Computed values

According to PBE+U, KFeS2O8 in C2/m has a largest on-site spin moment of 4.360 Bohr magnetons. According to DFT-PBEsol, In2NiF4 in No. 139 (remark: not the ground state) has a volume of 16 A^3/atom. According to DFT-PBEsol, NaLaZr2O6 in No. 44 (+1% uniaxial strain along [010]) has a computed min. direct gap of 3.863 eV. According to DFT-PBE, L12 Au3Ni in No. 221 (remark: without LO-TO splitting) has an ω_max(Γ) of 161 cm⁻¹. At the PET-OMat-S (machine-learned potential) level, HfSi3O8 in No. 3 (+1.5% biaxial strain in the (001) plane, other dimensions held) shows an E_strained − E_unstrained of 7.303 meV per atom and an average in-plane stress (tensile positive) of 8.428 GPa. At the r2SCAN+rVV10 level, luzonite-type In3GaAs4 in No. 215 shows a polycrystalline shear modulus in the Voigt-Reuss-Hill approximation of 32.47 GPa, a Hill Young's modulus EH of 83.13 GPa, an elastic constant C11 of 92.42 GPa, an elastic constant C12 of 48.23 GPa and an elastic constant C44 of 42.04 GPa. At the CHGNet 0.3.0+D3(BJ) (machine-learned potential) level, β-GaAlO3 (-1.6% uniaxial strain along [100]) shows an E_strained − E_unstrained of 0.962 meV per atom and a uniaxial stress (tension positive) of -1.857 GPa. According to DFT (r2SCAN), YNi2Ge2 in No. 139 has a formation enthalpy of -0.7 eV/atom. According to PET-MAD-S 1.6 (machine-learned potential), LiPTe2 in No. 160 has a formation enthalpy of -0.2 eV/atom. According to r2SCAN+D3(BJ), InB3N4 in No. 12 (on the lattice of GaB3N4) has a DOS within ~0.4 eV of EF of 0.066 states/eV per atom. At the PET-OMAD-S (machine-learned potential) level, LaRu3Si2 in No. 191 (+2.4% biaxial strain in the (0001) plane) shows an E_strained − E_unstrained of 5.099 meV per atom and an average in-plane stress (tensile positive) of -0.254 GPa. According to PET-MAD-S 1.6 (machine-learned potential), GaSr2VO6 in No. 123 has a bulk modulus B of 171 GPa. At the SevenNet-0+D3(BJ) (machine-learned potential) level, HfZrO4 in Cmmm shows a volume of 13 A^3/atom. At the GFN1-xTB (tight binding) level, Ga3AlAs3Sb in No. 156 shows an elastic constant C44 of 19.08 GPa, a ν_VRH of 0.325, an empirically estimated Vickers hardness of 3.527 GPa, a polycrystalline longitudinal elastic wave velocity vl of 4.278 km/s, an isotropic aggregate VS of 2.177 km/s and a ΘD (elastic) of 249.9 K. According to PET-OMat-S (machine-learned potential), Ge3S2Se in No. 10 has a formation enthalpy of -0.2 eV/atom. According to DFT-PBE, Li2FeTe2 in No. 115 (-0.5% biaxial strain in the (001) plane) (remark: not the ground state) has a volume of 26 A^3/atom. When unstrained Zn3In2S6 (P3m1) is measured, the band gap is 2.8 eV (optical absorption). According to HSE06@PBE, Zn3In2S6 in No. 156 (+3.6% biaxial strain in the (0001) plane) has a computed min. direct gap of 1.401 eV. At the DFT-PBE level, In2PSb in No. 115 shows a unit-cell parameter a of 4.447 angstrom, a c of 6.314 angstrom, a density ρ of 5.084 g/cc and a ⟨dNN⟩ of 2.684 angstrom. According to LDA (VWN), monoclinic InSe (remark: doubtful: it includes the strain energy of another functional's geometry) has a relative energy vs. the P-6m2 polymorph of 2.99 meV per atom. When VN (Fm-3m) is measured, the volume is 8.79 Å³/atom (diffraction). At the DFT (LDA) level, VN in P63/mmc shows a volume of 8 A^3/atom. At the GW (G0W0@PBE) level, AlB2N2As in No. 8 shows a computed min. direct gap of 2.369 eV. At the DFT (r2SCAN) level, Sr2RuO2S2 in No. 44 shows a DOS within ~0.2 eV of EF of 0.427 states/eV per atom. According to PET-OMat-S (machine-learned potential), PbGe3Se8 in No. 65 has a volume of 26 A^3/atom. According to DFT (LDA), Sc3RuC4 in No. 71 (remark: doubtful: it includes the strain energy of another functional's geometry) has a formation enthalpy of -0.6 eV/atom. According to DFT-PBE, C15 MgZn2 has a DOS within ~0.2 eV of EF of 0.225 states/eV per atom. At the DFT-PBEsol level, Ga2ScAlO6 in R3 (remark: doubtful) shows a mh* (harmonic average over directions) of 1.886 m_0. At the PBE+D3(BJ) level, Pt2SSe3 in No. 11 (-1.5% uniaxial strain along [001]) shows a DOS within ~0.4 eV of EF of 0.220 states/eV per atom, an E_strained − E_unstrained of 1.834 meV per atom and a uniaxial stress (tension positive) of -2.003 GPa. According to DFT-PBE, Ge2SeTe in R-3m has a volume of 25 A^3/atom. According to DFT-PBE, Sr2IrSnO6 in P4/mmm has a volume of 13 A^3/atom. According to SevenNet-l3i5 (machine-learned potential), AuPd2Sn in Ama2 (remark: without LO-TO splitting) has an ω_max(Γ) of 157 cm⁻¹. According to DFT-PBE, InSc2AlN4 in No. 156 has a mh* (harmonic average over directions) of 0.806 m_0, a polycrystalline shear modulus in the Voigt-Reuss-Hill approximation of 55.71 GPa, a Hill Young's modulus EH of 148.0 GPa, an elastic constant C11 of 226.1 GPa and an elastic constant C12 of 110.5 GPa. At the DFT-PBEsol level, K4ZnP2 in C2221 (+4.5% biaxial strain in the (001) plane) (remark: doubtful) shows a mh* (harmonic average over directions) of 1.394 m_0.